MgSe (Cmc21)
functional: DFT-LDA
electron effective mass: 0.18 electron masses

calcite (CCaO3)
functional: PET-OMAD-S (machine-learned potential)
volume: 12.1 Å³ per atom
experiment: volume 12.29 Å³/atom (298 K, diffraction)

Al2CaSe4 (I-4)
functional: GGA-PBEsol
formation energy: -1.14 eV per atom

AlB2-type B2Hf, -2.4% [0001] uniaxial strain
functional: GGA-PBEsol
lattice constant a: 3.142 Å
lattice constant c: 3.365 Å
density: 11.55 g/cm³
mean distance to the nearest neighbour: 2.034 Å
shortest distance from B to its first shell of neighbours: 1.814 Å
longest distance from B to its first shell of neighbours: 1.814 Å
experiment: unstrained B2Hf (hexagonal, P6/mmm): a = 3.142, c = 3.476 Å, density 11.2 g/cm³ (theoretical density)